{"formula": "BaZnOS", "sg": "Cmcm", "case": "at the r2SCAN geometry", "xc": "G0W0 from PBE", "computed direct gap Eg^dir [eV]": 3.89}
{"formula": "ilmenite (FeTiO₃)", "xc": "HSE06+D3", "remark": "D3 may have made this false", "Fe spin moment [μ_B]": 3.42, "experiment": "ordered moment 4 μB (for Fe, approximate, neutron diffraction)"}
{"formula": "orthorhombic I", "sg": "Cmce", "xc": "BEEF-vdW", "computed direct gap Eg^dir [eV]": 1.20, "experiment": "band gap 1.3 eV"}
{"formula": "Cu₂CoSnS₄", "sg": "I4̄2m", "xc": "HSE06", "computed Eg [eV]": 1.7}
{"formula": "PbVO₂(SeO₃)F", "sg": "Pbca", "xc": "r2SCAN, corrected for spin-orbit coupling", "E_f [eV atom⁻¹]": -1.8}
{"formula": "BaV₂O₆·H₂O", "sg": "P2₁2₁2₁", "xc": "SCAN", "volume per atom [Å³/atom]": 13}
{"formula": "MnV2O4", "sg": "Fd-3m", "xc": "MS2", "unit-cell parameter a [Å]": 8.482, "experiment": "a = 8.522 Å (cubic spinel, 298 K)"}
{"formula": "antifluorite Na₂S", "sg": "Fm3̄m", "xc": "r2SCAN", "cohesive energy per atom [eV atom⁻¹]": 2.98, "experiment": "cohesive energy 204.7 kcal/mol (experimental atomization energy per formula unit)"}
{"formula": "rhombohedral Sb2Te3", "sg": "R-3m", "xc": "vdW-DF-cx", "unit-cell parameter a [Å]": 4.285, "length of lattice vector c [Å]": 30.050, "experiment": "a = 4.25 Å"}
{"formula": "gamma-CuBr", "sg": "F4̄3m", "case": "at the r2SCAN+rVV10 geometry", "xc": "r2SCAN", "electronic part of the relative permittivity (εel)": 5.12, "experiment": "electronic permittivity 4.062"}
{"formula": "LiNO₃", "sg": "R3̄c", "xc": "PBE", "E_f [eV atom⁻¹]": -1.0, "experiment": "formation enthalpy -1.001 eV/atom (298.15 K, National Bureau of Standards evaluation of thermochemical measurements)"}
{"formula": "LaNiO2", "sg": "P4/mmm", "xc": "r2SCAN", "elastic modulus C66 [GPa]": 89.8}
{"formula": "klockmannite CuSe", "sg": "P6₃/mmc", "xc": "vdW-DF3-opt2", "unit-cell parameter a [Å]": 4.005, "length of lattice vector c [Å]": 17.361, "experiment": "a = 3.94, c = 17.25 Å (covellite type (B18))"}
{"formula": "SrBi₂O₆", "sg": "P3̄1m", "case": "at the r2SCAN geometry", "xc": "HISS", "computed direct gap Eg^dir [eV]": 3.58}
{"formula": "inverse spinel NiFe₂O₄", "sg": "Imma", "xc": "revPBE", "unit-cell parameter a [Å]": 5.949, "lattice constant b [Å]": 5.973, "length of lattice vector c [Å]": 8.357}
{"formula": "Ba₃MgTa₂O₉", "sg": "P3̄m1", "case": "at the r2SCAN geometry", "xc": "DD-RSH-CAM with spin-orbit coupling", "computed direct gap Eg^dir [eV]": 6.18}